Calculated properties

Task: estimate the PBEsol+D3(BJ) result for C$_{14}$H$_{12}$N$_2$O$_4$ (P$\bar{1}$) (under 1.5 GPa) (remark: doubtful: the cell's symmetry or starting geometry may have kept it from a lower structure).
Answer: hole mass (harmonic mean over directions) 3.806 m_e

Task: estimate the HSE06 result for Mg2Cd2ZnS5 (P1) (P1 order with 60% unlike pairs).
Answer: density 3.582 g/cm³, mean distance to the nearest neighbour 2.426 Å, lattice constant a 6.977 Å, lattice constant b 8.078 Å and lattice constant c 8.997 Å

In experiments on unstrained SiO2 (P3221), the volume is 12.55 Å³/atom (diffraction).
Task: estimate the BKS (force field) result for SiO2 (P212121) (-1% biaxial strain in the (010) plane).
Answer: volume 13.0 Å³/atom

Q: What does PBEsol give for CaTiF6 (Fm-3m) (-1% biaxial strain in the (001) plane) (remark: doubtful)?
A: The mean electron effective mass is 4.21 m_e.

Q: What does PET-MAD-S 1.6 (machine-learned potential) give for VMoN2 (Pmm2)?
A: The lowest optical phonon at the zone centre (negative if imaginary) is 204.3 cm⁻¹.

Task: estimate the r2SCAN+SOC result for Ta2WMo5 (I4/mmm).
Answer: formation energy -0.14 eV/atom

Task: estimate the PBEsol result for Ba$_2$IrO$_6$ (Fm$\bar{3}$m).
Answer: density of states within about 0.2 eV of the Fermi level 0.584 states/eV per atom

Task: estimate the HISS result for C$_6$H$_{12}$N$_2$S$_4$ (P$\bar{1}$) (under 4 GPa).
Answer: computed band gap 1.09 eV

Q: What does LDA give for BaLaNS (Pca2$_1$)?
A: The computed band gap is 1.11 eV.

Q: What does vdW-DF-C09 give for CdZr2Mo (P4/mmm)?
A: The volume is 19.6 Å³/atom.

Task: estimate the HSE06 result for Zr2FeIr2CoAl2 (P-4m2) (on the lattice of Ti2FeIr2CoAl2).
Answer: net magnetic moment 0.12 μB/atom

Task: estimate the HSE06 result for Ag5Cu3 (I4mm).
Answer: density of states within about 0.2 eV of the Fermi level 0.210 states/eV per atom, elastic constant C11 128.3 GPa, elastic constant C12 79.57 GPa, elastic constant C13 90.64 GPa, elastic constant C33 115.5 GPa and elastic constant C44 48.93 GPa

Task: estimate the PBEsol result for lanthanum yttrium oxide (R$\bar{3}$) (R$\bar{3}$ ordering, 50% unlike pairs).
Answer: volume 15.7 Å³/atom

Q: What does r²SCAN give for Ge$_3$Se$_4$ (C2/m) ((010) biaxial strain, ε = +0.8%)?
A: The volume is 23.2 Å³/atom.

Task: estimate the r²SCAN result for ZnGe2O5 (C2/c).
Answer: volume 11.3 Å³/atom

Task: estimate the HSEsol result for In2ZrI6 (P-31m) (at 3 GPa).
Answer: computed band gap 0.56 eV

Q: What does PBEsol give for MgHgZn2Te4 (Amm2) (+1% biaxial strain in the (010) plane)?
A: The volume is 31.1 Å³/atom.

Q: What does HSE06 give for GaSnBi (I4mm) (+1% biaxial strain in the (100) plane, other dimensions held)?
A: The computed band gap is 0.00 eV.

Q: What does PBEsol give for Ba$_4$PbO$_5$ (I4)?
A: The volume is 20.3 Å³/atom.

Q: What does LAK give for Cs$_2$KWBrCl$_5$ (I4mm)?
A: The density of states within about 0.2 eV of the Fermi level is 1.362 states/eV per atom.

Q: What does PBEsol give for MgMoF$_6$ (P$\bar{3}$1c) ((0001) biaxial strain, ε = +1.6%)?
A: The density of states within about 0.4 eV of the Fermi level is 0.514 states/eV per atom, the spin polarisation near the Fermi level is 100 %, the largest spin moment on one atom is 1.248 μB, the energy relative to the unstrained cell is 1.018 meV/atom and the mean in-plane stress, positive in tension is 0.644 GPa.

Q: What does PBEsol give for LuBiO$_2$ (R$\bar{3}$m) (+0.75% strain applied along the [0001] axis)?
A: The volume is 17.4 Å³/atom.

Q: What does r²SCAN give for KTlInF7 (Immm) (Imm2 order with 100% unlike pairs)?
A: The mean electron effective mass is 0.50 m_e.

Task: estimate the vdW-DF2 result for Sr$_3$NiO (Pm$\bar{3}$m).
Answer: formation energy -1.21 eV/atom

Q: What does N12 give for Co$_6$Ni$_2$AgAl$_6$ (Fmmm)?
A: The density of states within about 0.4 eV of the Fermi level is 0.789 states/eV per atom, the spin polarisation near the Fermi level is -42.94 % and the largest spin moment on one atom is 1.130 μB.

Task: estimate the LDA result for RbLiRhF$_6$ (P312).
Answer: formation energy -2.34 eV/atom

Task: estimate the r²SCAN result for Y$_3$TiN (Pm$\bar{3}$m) (remark: doubtful: two programs disagree under PBEsol).
Answer: density of states within about 0.2 eV of the Fermi level 0.562 states/eV per atom and largest spin moment on one atom 1.569 μB

Task: estimate the HISS result for V$_6$Cr$_5$Tl (Immm) (remark: doubtful: the average over energy may be far from the value at the Fermi level itself, and can even change the other way).
Answer: density of states within about 0.4 eV of the Fermi level 0.488 states/eV per atom

Task: estimate the PBEsol result for Sn2Ge3Se5 (Immm).
Answer: formation energy -0.31 eV/atom

Q: What does r²SCAN give for Cu2CdO4 (I41/a)?
A: The hole mass (harmonic mean over directions) is 3.171 m_e.

Q: What does PBEsol give for In$_4$AlP$_4$Sb (Imm2) (under 1 GPa)?
A: The volume is 25.5 Å³/atom.

Q: What does EAM (force field) give for Co$_5$Pt$_2$PdNi$_2$ (P4/mmm) (remark: without LO-TO splitting)?
A: The highest zone-center phonon frequency is 291 cm-1.